Computed values

Measurements on CeCu2Si2 (I4/mmm) find an ordered moment of 0.1 μB (ThCr2Si2 type, for Ce, incommensurate spin-density-wave order, neutron diffraction). With OFR2, we obtain for tetragonal cerium copper silicide (CeCu2Si2) (#139) a site-resolved spin magnetic moment of Ce of 0.00 μB. Calculations on cubic cerium osmium phosphide (CeOs4P12) (#204) with r2SCAN+D3 yield a site-resolved spin magnetic moment of Ce of 0.54 μB. Calculations on cubic CeSn3 intermetallic (#221) with rVV10 yield a site-resolved spin magnetic moment of Ce of 0.77 μB. Calculations on B1 CeN with BEEF-vdW yield a site-resolved spin magnetic moment of Ce of 0.64 μB. Measurements on CeRhIn5 (P4/mmm) find an ordered moment of 0.8 μB (for Ce, approximate value). Calculations on tetragonal CeRhIn5 intermetallic (#123) with LAK yield a site-resolved spin magnetic moment of Ce of 1.03 μB. With vdW-DF3-opt2, we obtain for hexagonal cerium cobalt boride (CeCo3B2) (#191) a site-resolved spin magnetic moment of Ce of 0.00 μB and a site-resolved spin magnetic moment of Co of 0.00 μB. Calculations on orthorhombic cesium cerium cadmium selenide (CsCeCdSe3) (#63) with AM05 yield a site-resolved spin magnetic moment of Ce of 0.96 μB. Calculations on hexagonal CeNi2Al3 intermetallic (#191) with BLYP yield a site-resolved spin magnetic moment of Ce of 0.42 μB. With PBE0, we obtain for NaCeP2Se6 (P21/c) a site-resolved spin magnetic moment of Ce of 1.00 μB. When CeB6 (Pm-3m) is measured, the ordered moment is 0.7 μB (CaB6 type, for Ce, 1.3 K). With HSE06, we obtain for cubic cerium boride (CeB6) (#221) a site-resolved spin magnetic moment of Ce of 0.99 μB. Experiment gives CeIn3 (Pm-3m) an ordered moment of 0.65 μB (AuCu3 type, for Ce). With PBE, we obtain for cubic CeIn3 intermetallic (#221) a site-resolved spin magnetic moment of Ce of 0.79 μB. When CeS (Fm-3m) is measured, the ordered moment is 0.57 μB (for Ce). With BLYP, we obtain for B1 CeS a site-resolved spin magnetic moment of Ce of 0.86 μB.